Within PBEsol, Ag2Al2TeSe3 (C2) is found to have a computed band gap of 1.01 eV.

Experiment gives unstrained Mg0.25Zn0.75Te (alloy, F-43m) a band gap of 2.4 eV (UV-vis-NIR transmittance). Within HSE06, ordered Mg₀.₂₅Zn₀.₇₅Te (P4̄3m) (+1.5% biaxial strain in the (110) plane) is found to have a computed band gap of 2.13 eV.

CaMgSn₂O₆ (Imm2) was studied in PBEsol, where its computed band gap equals 1.84 eV.

Within DD-r2SCANH+SOC, SrPbSn₂O₆ (R3) (+0.8% uniaxial strain along [0001]) is found to have a computed band gap of 4.41 eV.

In experiments on unstrained InGaO3 (β-Ga2O3 type, C2/m), the band gap is 3.3 eV (approximate). Within WC, hexagonal InGaO₃ (P6₃/mmc) (+2.25% shear strain between [0001] and [11-20]) is found to have a computed band gap of 1.50 eV.

HgSc₂Se₂Te₂ (C2) (-1.5% biaxial strain in the (001) plane) was studied in HSE06, where its computed band gap equals 1.71 eV.

SrClBr (R3̄m) (-1% biaxial strain in the (11-20) plane) was studied in HSE06, where its computed band gap equals 5.87 eV.

Cs₂Li₂OIBr (I4mm) was studied in DSH, where its computed band gap equals 4.72 eV.

TaSi (Cmcm) was studied in OFR2, where its computed band gap equals 0.00 eV.

TiNi₂Si₂ (I4/mmm) (at 10 GPa) was studied in r2SCAN-L, where its computed band gap equals 0.00 eV.

Experiment gives Mg0.4Zn0.6O (alloy, wurtzite, P63mc) an optical gap of 4.35 eV (film, 298 K, direct-gap plot, excitonic edge, barrier layer, optical transmittance). Within HSE06, ordered Mg₀.₄Zn₀.₆O (I4/mmm) is found to have a computed band gap of 3.48 eV.

ordered SrGaAlTe₀.₅S₃.₅ (Cm) (-1.2% uniaxial strain along [100]) was studied in HSE06, where its computed band gap equals 3.77 eV.

Within r2SCAN+SOC, PdCuS₂ (Pmna) is found to have a computed band gap of 0.00 eV.

Within r2SCAN, Ba2ZnSi (R3m) is found to have a computed band gap of 0.00 eV.

In the lab, BeO (P63mc) shows a band gap of 10.59 eV (ground-state structure, not zinc-blende; at Γ). BeO (P42/mnm) was studied in HSE06, where its computed band gap equals 9.14 eV.

AgCuC₂ (C2/m) (on the lattice of AgCuO2) was studied in r2SCAN, where its computed band gap equals 0.00 eV.

Mg₄RhAg (P4/mmm) (at 3 GPa) was studied in HSE06, where its computed band gap equals 0.00 eV.

In₂AlPSb₂ (I4̄m2) was studied in PBEsol+D3, where its computed band gap equals 0.33 eV.

TeOF₂ (Pca2₁) was studied in DD-r2SCANH+SOC, where its computed band gap equals 5.48 eV.

When unstrained CoGe2 (phase not stated) is measured, the band gap is 0 eV (metallic, no gap). Within HSE06, CoGe₂ (cobalt digermanide) (Cmce) (+3% biaxial strain in the (100) plane) is found to have a computed band gap of 0.00 eV.

Within DD-r2SCANH, AlB₃N₄ (P4̄m2) (at 3 GPa) is found to have a computed band gap of 5.51 eV.

Sc₂PdAu (Fm3̄m) was studied in HSE12s, where its computed band gap equals 0.00 eV.

Within HSE06, RbLi₂YCl₆ (R3̄) (at 2 GPa) is found to have a computed band gap of 6.66 eV.

Within PBEsol+DMFT, La2GaNiB2N2 (P-4m2) is found to have a computed band gap of 0.00 eV.

Within HSE06, ordered W₀.₅Mo₀.₅Ru₂Ir (Amm2) is found to have a computed band gap of 0.00 eV.

RbScC₂S₆ (R3̄) was studied in HSE06, where its computed band gap equals 1.97 eV.

ordered In₀.₅Al₀.₅Sb (Pmmn) was studied in r2SCAN, where its computed band gap equals 0.00 eV.

Within PBEsol, Cs₂Cd₂SnTe₄ (C2/m) (-1% uniaxial strain along [100]) is found to have a computed band gap of 0.97 eV.

Al3PAs2 (P63mc) (-3% uniaxial strain along [1-100], other dimensions held) was studied in AK13, where its computed band gap equals 2.48 eV.

AlBNP (P3m1) (at 10 GPa) was studied in PBEsol, where its computed band gap equals 0.90 eV.

Cd₃PbTe₄ (Pmm2) was studied in DD-RSH-CAM, where its computed band gap equals 1.74 eV.

Rb₂CN₂ (rubidium carbodiimide) (C2/m) was studied in HSE06, where its computed band gap equals 4.17 eV.